DFT results

* AcBeGeH in P3m1: DFT (r2SCAN) E_form -0.7 eV atom⁻¹
* Ag₈Pd in I4/mmm, No. 139: DFT (r2SCAN) E_form 0.0 eV atom⁻¹
* Tl-2212 (Tl-2212): DFT (r2SCAN) E_form -1.7 eV atom⁻¹
* K₂Mn₃S₄ in P2/c, No. 13: DFT (r2SCAN) E_form -1.3 eV atom⁻¹
* Ge₃Hf₃Ta₂ in P6₃/mcm, No. 193: DFT (r2SCAN) E_form -0.7 eV atom⁻¹
* Cu₆Sc₂Zn in P3̄m1, No. 164: DFT (r2SCAN) E_form -0.2 eV atom⁻¹
* Ba₇Bi₂O₂Sb in I4/mmm, No. 139: r²SCAN+rVV10 E_form -1.8 eV atom⁻¹
* K3AlS3 in C2/m: r²SCAN+rVV10 E_form -1.5 eV atom⁻¹
* Fe₅Nb₄Zn in P4/mmm, No. 123: DFT (r2SCAN) E_form 0.1 eV atom⁻¹
* Ba₂GeS₂Se₂ in P2₁/m, No. 11: r²SCAN+rVV10 E_form -1.7 eV atom⁻¹
* Ce₂P₆Sr₃Zr in C2/m, No. 12: r²SCAN+rVV10 E_form -1.5 eV atom⁻¹
* iron(II) dihydrogen diphosphate in C2/c, No. 15: r²SCAN+U E_form -2.0 eV atom⁻¹
* PbSe₃Tl₄ in P4/ncc, No. 130: r²SCAN+rVV10 E_form -0.5 eV atom⁻¹
* CoNi in P4/nmm, No. 129: DFT (r2SCAN) E_form 0.0 eV atom⁻¹
* Sc3MgPd2 in P4/mmm: DFT (r2SCAN) E_form -0.6 eV atom⁻¹
* copper germanium sulfide in P31m, No. 157: DFT (r2SCAN) E_form -0.3 eV atom⁻¹; vs expt.: Cu2GeS3 (Cc): formation enthalpy -213.7 kJ/mol (298 K, EMF with Cu4RbCl3I2 solid electrolyte)